{"formula": "rock-salt LiCl", "sg": "Fm-3m", "case": "-2% biaxial strain parallel to (001)", "xc": "PBEsol", "theoretical VBM–CBM gap [eV]": 6.45, "experimental value": "unstrained LiCl (rock salt, Fm-3m): band gap = 9.4 eV (mostly low-temperature values)"}
{"formula": "ordered Mg0.25Zn0.75O", "sg": "Cm", "case": "+1.8% shear, axes [010] and [100]", "xc": "PBEsol", "theoretical VBM–CBM gap [eV]": 1.22, "experimental value": "Mg0.25Zn0.75O (alloy, P63mc): band gap = 3.83 eV (film, optical absorption)"}
{"formula": "BiScSe2Te", "sg": "R3m", "xc": "GW (G0W0 from PBEsol)", "theoretical VBM–CBM gap [eV]": 1.86}
{"formula": "high quartz (SiO2)", "case": "-2% biaxial strain parallel to (0001)", "xc": "HSE06@PBE", "theoretical VBM–CBM gap [eV]": 7.45, "experimental value": "unstrained SiO2 (amorphous, fused silica): band gap = 9.0 eV (298 K)"}
{"formula": "zinc-blende SnC", "sg": "F-43m", "xc": "PBEsol", "theoretical VBM–CBM gap [eV]": 0.81}
{"formula": "BaSrSb4O12", "sg": "P2/m", "case": "-1.5% biaxial strain in the (001) plane", "xc": "PBE", "theoretical VBM–CBM gap [eV]": 3.04}
{"formula": "GaScBN3", "sg": "P3m1", "xc": "HSE06", "theoretical VBM–CBM gap [eV]": 3.33}
{"formula": "rutile GeO2", "sg": "P4_2/mnm", "case": "ε_[001] = +2%, uniaxial", "xc": "PBEsol", "theoretical VBM–CBM gap [eV]": 1.39, "experimental value": "unstrained GeO2 (rutile, P42/mnm): band gap = 4.68 eV"}
{"formula": "ZrSi5C6", "sg": "P3m1", "xc": "HSE03", "theoretical VBM–CBM gap [eV]": 1.38}
{"formula": "CSi3", "sg": "P-4m2", "case": "+6.75% shear, axes [100] and [001]", "xc": "PBEsol", "theoretical VBM–CBM gap [eV]": 0.00}
{"formula": "HfTiVN3", "sg": "P3m1", "case": "+1.6% biaxial strain in the (11-20) plane", "xc": "PBEsol", "remark": "doubtful", "theoretical VBM–CBM gap [eV]": 0.00}
{"formula": "Sn4AsF4Cl", "sg": "Cm", "case": "at p = 4.5 GPa", "xc": "HSE06", "theoretical VBM–CBM gap [eV]": 0.47}
{"formula": "VCoSi2", "sg": "P4/mmm", "xc": "PBEsol", "theoretical VBM–CBM gap [eV]": 0.00}
{"formula": "TiMoTe4", "sg": "P-6m2", "case": "+1.5% shear strain between [1-100] and [11-20]", "xc": "LDA", "theoretical VBM–CBM gap [eV]": 0.00}
{"formula": "YAl3O6", "sg": "R3", "case": "in the unit cell of ScAl3O6", "xc": "HSE06", "theoretical VBM–CBM gap [eV]": 7.19}
{"formula": "ordered WS0.5Se1.5", "sg": "P3m1", "case": "under uniaxial strain of +1% in the [1-100] direction, other dimensions fixed", "xc": "GW (G0W0 from PBE)", "theoretical VBM–CBM gap [eV]": 1.19}
{"formula": "B20 OsSi", "xc": "PBE", "theoretical VBM–CBM gap [eV]": 0.53, "experimental value": "band gap = 0.34 eV (cubic)"}
{"formula": "ordered Ga0.75Al0.25As", "sg": "Pmm2", "case": "under uniaxial strain of +3% in the [100] direction, other dimensions fixed", "xc": "PBEsol", "theoretical VBM–CBM gap [eV]": 0.45, "experimental value": "Ga0.75Al0.25As (alloy, F-43m): band gap = 1.81 eV (film, 300 K, direct, reflectivity)"}
{"formula": "HfS2", "case": "2D sheet", "xc": "PBEsol", "theoretical VBM–CBM gap [eV]": 1.20}
{"formula": "Mg2CrMoO8", "sg": "Amm2", "case": "ε_[100] = -0.75%, uniaxial", "xc": "HSE06", "remark": "doubtful: the run may have ended in a false, metastable or unconverged electronic or spin state", "theoretical VBM–CBM gap [eV]": 3.90}
{"formula": "Ga3P2As", "sg": "P3m1", "case": "in the unit cell of Al3P2As", "xc": "GW (G0W0 from LDA)", "theoretical VBM–CBM gap [eV]": 1.57}
{"formula": "Ni3Au3Sn2", "sg": "Pm", "case": "+1% biaxial strain in (001), no Poisson relaxation", "xc": "PBEsol", "theoretical VBM–CBM gap [eV]": 0.00}
{"formula": "TiV3O8", "sg": "Cm", "case": "-1.2% biaxial strain parallel to (001)", "xc": "r2SCAN", "theoretical VBM–CBM gap [eV]": 0.00}
{"formula": "Ta2O5", "sg": "Pmmn", "case": "under uniaxial strain of +1.5% in the [010] direction, other dimensions fixed", "xc": "PBE", "theoretical VBM–CBM gap [eV]": 2.26, "experimental value": "unstrained Ta2O5 (phase not stated): band gap = 4.0 eV"}
{"formula": "ordered Hf0.5Zr0.5O2", "sg": "P-4m2", "xc": "PBE0@PBE", "theoretical VBM–CBM gap [eV]": 6.95}
{"formula": "ordered Sn0.75Ge0.25O2", "sg": "Immm", "xc": "HSE06@PBE", "theoretical VBM–CBM gap [eV]": 2.43}
{"formula": "ordered TaTe1.5Se0.5", "case": "2D sheet", "xc": "LDA", "theoretical VBM–CBM gap [eV]": 0.00}
{"formula": "MgCdSSe", "sg": "P3m1", "case": "-2.4% biaxial strain parallel to (10-10)", "xc": "PW91", "theoretical VBM–CBM gap [eV]": 1.34}
{"formula": "Y2HfTiO7", "sg": "Cm", "xc": "LAK", "theoretical VBM–CBM gap [eV]": 4.86}
{"formula": "ordered Hf0.25Zr0.75O2", "sg": "C222", "xc": "PBEsol", "theoretical VBM–CBM gap [eV]": 3.97}
{"formula": "ZnSiPAs", "sg": "R3m", "case": "-2% biaxial strain parallel to (0001)", "xc": "PBEsol", "theoretical VBM–CBM gap [eV]": 0.00}
{"formula": "ordered InSb0.2As0.8", "sg": "R3m", "xc": "SCAN", "theoretical VBM–CBM gap [eV]": 0.00}